| Formula | Space group | System | experimental value | Method | Remark | Theoretical minimum vertical band gap [eV] |
|---|---|---|---|---|---|---|
| Ti₂ZrBa₃O₉ | P4mm | - | - | PBE | - | 2.056 |
| Nb₂LiNaO₆ | R32 | - | - | HSE06@PBE | - | 4.220 |
| AgLa₃SiS₇ | P6₃ | (0001)-plane biaxial strain: -0.5% | - | HSE06 | - | 3.113 |
| WMo3Se8 | Pmm2 | - | - | r²SCAN+rVV10 | - | 1.326 |
| BiSbSe₃ | - | 2D form, biaxial strain ε∥ = +1.2% | - | r2SCAN | - | 1.228 |
| PbCdO₂ | P4mm | - | - | HSE06 | doubtful: the step to a band edge, which was taken from another method's bands, may not hold here | 1.233 |
| tetragonal tin monoxide | - | (001)-plane biaxial strain: +1.5% | unstrained SnO (P4/nmm): smallest direct gap 2.27 eV | PBEsol+D3(BJ) | - | 1.774 |
| Ga₂InScO₆ | Cm | - | - | r2SCAN | - | 2.468 |
| 1T-HfSe2 | P-3m1 | - | smallest direct gap 2.02 eV (1T, reflectivity) | LDA | doubtful: the gap is so narrow that the bands may be crossed or inverted | 1.182 |
| rock-salt sodium bromide | Fm3̄m | +2% axial strain in the [001] direction | unstrained NaBr (Fm-3m): band gap 7.1 eV | WC | - | 3.913 |
| ordered GaTe₀.₅Se₀.₅ | P6̄m2 | -1% axial strain in the [11̄00] direction | GaTe0.5Se0.5 (alloy, monoclinic, C2/m): band gap 1.8 eV (nanostructure, photoluminescence) | PBE+D3(BJ) | - | 0.199 |
| W₂GeSiO₈ | Imm2 | - | - | PBEsol | - | 0.227 |
| calcite-type manganese carbonate | - | -1.5% biaxial (101̄0) strain at constant perpendicular cell length | - | r2SCAN | - | 3.221 |
| B1 indium nitride | - | cell parameters taken from ScN | unstrained InN (wurtzite, P63mc): band gap 0.7 eV (298 K, approximate) | LDA | - | 2.366 |
| Sr₂OCl₂ | Cmmm | - | - | LAK | - | 4.149 |
| GeBi₂Sb₂Te₇ | P3m1 | - | - | HSE06 | doubtful: the step to a band edge, which was taken from another method's bands, may not hold here | 0.496 |